Compound & Symmetry & System & experimental value & Method & Remark & Result \\
\hline
monoclinic Bi$_{3}$AsS$_{3}$(010) & P2$_{1}$/m & film thickness 6.2 Å & - & r2SCAN+D3(BJ) & - & EA 4.6 eV \\
La8P3NTe4 & R-3m & neutral La interstitial, 32-atom cell, from the pure elements & - & r2SCAN+SOC & doubtful: it includes the strain energy of another functional's geometry & formation enthalpy 3.1 eV \\
rhombohedral Mg$_{3}$Ag$_{2}$Al$_{7}$ & R-3m & tin dopant on an aluminum site (Sn$_\text{Al}$) (7-fold site), 1 in every 28 substituted & - & r2SCAN+SOC & doubtful & mean density of states in a window of roughly ±0.4 eV centred on E$_{F}$ 0.313 states/eV per atom \\
Rb2SeCl6 & Fm-3m & S substituting for Se, 1 in 4 & - & r2SCAN+D3(BJ) & doubtful: it includes the strain energy of another functional's geometry & substitution energy 1.1 eV \\
Ir$_{2}$CoAl & - & (11-20) thin film, ~8 Å thick & - & PBEsol & - & mean density of states in a window of roughly ±0.2 eV centred on E$_{F}$ 1.164 states/eV per atom; spin polarization around the Fermi energy -18.53 %; maximum site-projected spin moment 1.425 μ_B \\
Ni5Cu & P-6m2 & (11-20) surface, 7.4 Å film & - & GAM & - & WF 4.2 eV \\
cubic lithium hexahydridoplatinate(IV) & Fm-3m & (111) surface plane, film thickness 11.4 Å & - & TASK & - & calculated electronic band gap 4.4 eV \\
cubic Ti$_{6}$CSb$_{2}$(111) & Fm-3m & film thickness 19.1 Å & - & r²SCAN & - & WF 4.0 eV \\
cubic MgYAuAg & F-43m & - & - & r²SCAN & - & formation energy from the elements -0.6 eV/atom \\
B19 NbPt(100) & - & film thickness 11.5 Å & - & GAM & - & WF 4.5 eV \\
Cd3Zn2S2Se3 & R3m & (11-20) surface, 6.1 Å film & - & r²SCAN & - & specific surface energy 0.4 J/m^2 \\
rhombohedral Cd$_{5}$HgSSe$_{5}$ & R3 & neutral hydrogen at an interstitial site (H$_\text{i}$), 24-atom simulation cell, with respect to the elemental phases & - & r²SCAN & - & formation enthalpy 1.6 eV \\
tetragonal Ti$_{2}$Ag & I4/mmm & antimony dopant on a silver site (Sb$_\text{Ag}$), 1 in every 9 substituted & - & HSE06 & - & mean density of states in a window of roughly ±0.4 eV centred on E$_{F}$ 0.555 states/eV per atom \\
trigonal Ta$_{2}$TiSiC$_{4}$ & P3m1 & - & - & PBEsol & - & calculated electronic band gap 0.0 eV \\
orthorhombic Ti$_{3}$AlO & Cmcm & - & - & SevenNet-l3i5 (machine-learned potential) & - & Hill shear modulus 49.66 GPa; E$_{VRH}$ 132.8 GPa; Poisson's ratio from the Hill-averaged bulk and shear moduli 0.337; polycrystalline longitudinal sound velocity 6.762 km/s; transverse sound velocity v$_{t}$ of the polycrystalline aggregate 3.354 km/s; Debye temperature derived from elastic moduli 464.6 K \\
trigonal zirconium tungstate & P-3m1 & - & - & rVV10 & - & CBM effective mass 0.82 m0 \\
monoclinic Bi$_{5}$SbTe$_{2}$S$_{7}$ & Cm & - & - & r2SCAN+D3(BJ) & - & mass density 6.537 g/cm³; average nearest-neighbor distance 2.769 Å; cell length a 21.17 Å; b lattice parameter 4.077 Å; cell parameter along the c axis 9.953 Å; β (conventional cell) 103.2 ° \\
monoclinic TiSi$_{2}$C$_{3}$ & Cm & neutral carbon vacancy (V$_\text{C}$) (site 2 of 6), 48 atoms per supercell & - & r²SCAN & - & total magnetization of the cell 2 μ_B; maximum site-projected spin moment 0.421 μ_B \\
cubic Y$_{2}$V$_{2}$O$_{7}$ & Fd-3m & ruthenium dopant on a vanadium site (Ru$_\text{V}$), 1 in every 8 substituted & - & r²SCAN & - & mean density of states in a window of roughly ±0.4 eV centred on E$_{F}$ 0.203 states/eV per atom; spin polarization around the Fermi energy 70.65 %; total magnetization of the cell 9.008 μ_B; maximum site-projected spin moment 1.379 μ_B \\
Au6Zn8Ga & R-3 & - & - & PBEsol & - & mean density of states in a window of roughly ±0.4 eV centred on E$_{F}$ 0.264 states/eV per atom; Hill shear modulus 26.73 GPa; E$_{VRH}$ 74.41 GPa; single-crystal elastic constant C11 149.0 GPa; single-crystal elastic constant C12 99.44 GPa; single-crystal elastic constant C13 89.89 GPa \\
trigonal Nb$_{2}$Se$_{3}$ & P3m1 & 2D sheet, 3 monolayers & bulk Nb2Se3 (P21/m): band gap 0 eV (a metal, no gap) & HSE06+D3(BJ) & - & calculated electronic band gap 0.0 eV \\
orthorhombic Hf$_{2}$ZrTiN$_{2}$ & Amm2 & neutral hafnium-on-zirconium antisite defect (Hf$_\text{Zr}$), 24 atoms per supercell & - & BEEF-vdW & - & mean density of states in a window of roughly ±0.4 eV centred on E$_{F}$ 0.476 states/eV per atom \\
rhombohedral InGeTe$_{3}$ & R-3 & 2D sheet, 2 monolayers & - & MACE-MPA-0+D3(BJ) (machine-learned potential) & - & cleaving energy 0.4 J/m^2 \\
tetragonal In$_{4}$GaAsSb$_{4}$ & I-4m2 & - & - & PBEsol & - & minimum optical phonon frequency ω$_{min}$ at the Γ point (imaginary modes negative) 32.95 cm-1 \\
Hf2ZnIn & P4/mmm & (110) surface, 6.4 Å film & - & PBEsol & - & WF 3.9 eV \\
trigonal NiBiTe & P3m1 & - & - & r²SCAN & - & mean density of states in a window of roughly ±0.2 eV centred on E$_{F}$ 0.393 states/eV per atom; mean Fermi velocity ⟨v$_{F}$⟩ 7.546 10⁵ m/s \\
orthorhombic Cd$_{4}$HgSeTe$_{4}$ & Imm2 & - & - & PBEsol & - & volume 33 Å³ per atom \\
NbPd14Zn & P4/mmm & neutral Pd vacancy (site 3 of 5), 32-atom cell & - & HSE06 & - & mean density of states in a window of roughly ±0.4 eV centred on E$_{F}$ 0.626 states/eV per atom \\
U2Ir2In & P4/mbm & - & - & PBEsol+SOC & - & magnetization M 0.2 Bohr magnetons per atom \\
monoclinic La$_{4}$GePTe$_{2}$ & P2/m & sulfur dopant on a phosphorus site (S$_\text{P}$), 1 in every 4 substituted & - & PBEsol & - & substitution energy -1.2 eV \\
monoclinic InBiO$_{4}$ & P2/c & nitrogen dopant on an oxygen site (N$_\text{O}$) (next to 2 Bi and 1 In), 1 in every 16 substituted & - & r2SCAN50 & - & calculated widest gap in the density of states around E$_{F}$ 3.574 eV; calculated energy gap between occupied and unoccupied states 3.574 eV; total magnetization of the cell 1 μ_B; maximum site-projected spin moment 0.729 μ_B \\
cubic Ca$_{4}$Ag$_{16}$Bi$_{3}$Sb & P-43m & - & - & r²SCAN & doubtful & mean density of states in a window of roughly ±0.4 eV centred on E$_{F}$ 0.336 states/eV per atom \\